Ti3TaNb2W3Al3 [Imm2] by DFT (r2SCAN) => lattice constant a 4.526 Å, b-axis lattice constant 13.57 Å, length of lattice vector c 6.404 Å, ρ 9.648 g/cc, ⟨dNN⟩ 2.768 Å, smallest first-neighbour distance of tantalum 2.769 Å
HgRhF6 [R-3] by DFT (r2SCAN) => lattice constant a 5.147 Å, length of lattice vector c 14.64 Å, ρ 6.193 g/cc, ⟨dNN⟩ 1.965 Å [experiment: a = 5.133 Å (LiSbF6 type)]
InBNP [P3m1], at 2.5 gigapascals by hybrid DFT (HSE06) => lattice constant a 3.327 Å, length of lattice vector c 5.641 Å, ρ 5.238 g/cc, ⟨dNN⟩ 1.808 Å, smallest first-neighbour distance of boron 1.531 Å, maximum distance from B to its first-shell neighbors 1.531 Å
TaNbCN [Pmma] by DFT (r2SCAN) => lattice constant a 5.465 Å, b-axis lattice constant 3.034 Å, length of lattice vector c 5.240 Å, ρ 11.46 g/cc, ⟨dNN⟩ 2.210 Å
Na2LiRhH6 [P-3m1], (0001) plane strained biaxially by +0.8% by hybrid DFT (HSE06) => lattice constant a 5.246 Å, length of lattice vector c 4.971 Å, ρ 2.268 g/cc, ⟨dNN⟩ 1.837 Å, smallest first-neighbour distance of sodium 2.381 Å, maximum distance from Na to its first-shell neighbors 2.647 Å
Co4Ni [Immm] by DFT (r2SCAN) => lattice constant a 2.469 Å, b-axis lattice constant 3.505 Å, length of lattice vector c 12.39 Å, ρ 9.122 g/cc, ⟨dNN⟩ 2.468 Å
Mg2SSe [R-3m] by DFT (r2SCAN) => lattice constant a 3.768 Å, length of lattice vector c 18.47 Å, ρ 3.502 g/cc, ⟨dNN⟩ 2.648 Å, smallest first-neighbour distance of selenium 2.699 Å, maximum distance from Se to its first-shell neighbors 2.699 Å
Nb5Cr [Cmmm] by DFT (r2SCAN) => lattice constant a 4.709 Å, b-axis lattice constant 13.34 Å, length of lattice vector c 3.239 Å, ρ 8.428 g/cc, ⟨dNN⟩ 2.686 Å
YScAl2N4 [C2/m] by DFT (r2SCAN) => lattice constant a 10.20 Å, b-axis lattice constant 3.095 Å, length of lattice vector c 5.494 Å, ρ 4.733 g/cc, ⟨dNN⟩ 2.110 Å, cell angle beta (conventional cell) 99.26 degrees
Co2AgAl2 [Cm] by DFT (PBEsol) => lattice constant a 4.711 Å, b-axis lattice constant 2.724 Å, length of lattice vector c 10.32 Å, ρ 7.096 g/cc, ⟨dNN⟩ 2.500 Å, average distance d_avg from Ag to the 12 nearest atoms 2.743 Å
L10 IrMn [P4/mmm], +2.25% uniaxial strain along [001] by DFT (r2SCAN) => lattice constant a 2.742 Å, length of lattice vector c 3.663 Å, ρ 14.90 g/cc, ⟨dNN⟩ 2.667 Å, smallest first-neighbour distance of manganese 2.667 Å, maximum distance from Mn to its first-shell neighbors 2.742 Å [experiment: unstrained IrMn (P4/mmm): a = 2.726, c = 3.643 Å (diffraction)]
CsGaAsH [P3m1] by DFT (r2SCAN) => lattice constant a 4.140 Å, length of lattice vector c 6.640 Å, ρ 4.693 g/cc, ⟨dNN⟩ 2.138 Å
ordered ZnS0.5Se0.5 [P-4m2], at 1.5 gigapascals by hybrid DFT (HSE06) => lattice constant a 3.908 Å, length of lattice vector c 11.03 Å, ρ 4.765 g/cc, ⟨dNN⟩ 2.382 Å, smallest first-neighbour distance of sulfur 2.351 Å, maximum distance from S to its first-shell neighbors 2.351 Å
MnIrCoSi [F-43m], at 12 gigapascals by DFT (r2SCAN) => lattice constant a 5.739 Å, ρ 11.74 g/cc, ⟨dNN⟩ 2.485 Å, Si-site bond length averaged over the 8 nearest neighbours 2.485 Å
ZrIr5P [P4/mmm] by DFT (r2SCAN) => lattice constant a 3.955 Å, length of lattice vector c 6.722 Å, ρ 17.11 g/cc, ⟨dNN⟩ 2.521 Å
LiGaS2 (lithium gallium sulfide) [I-42d] by DFT (r2SCAN) => lattice constant a 5.576 Å, length of lattice vector c 10.28 Å, ρ 2.926 g/cc, ⟨dNN⟩ 2.319 Å, average distance d_avg from S to the 4 nearest atoms 2.355 Å [experiment: LiGaS2 (Pna21): density = 2.94 g/cm³ (calculated X-ray density)]